Simulation summary

## Pb5HgTe6 (space group C2/m)
PET-MAD-S 1.6 (machine-learned potential) results
volume: 34 Å³/atom

## alpha-rhombohedral B, under 2.5 GPa
DFT-PBEsol results
volume: 7 Å³/atom
experiment: B (R-3m) at ambient pressure: volume 7.32 Å³/atom (diffraction)

## Pt₃TeS₂Se₃ (space group Cm, No. 8), under uniaxial strain of -2% in the [010] direction
r2SCAN+D3(BJ) results
volume: 21 Å³/atom

## ordered Hg₀.₅Zn₀.₅S₀.₅Se₀.₅ (space group P3m1, No. 156)
PET-MAD-S 1.6+D3(BJ) (machine-learned potential) results
volume: 24 Å³/atom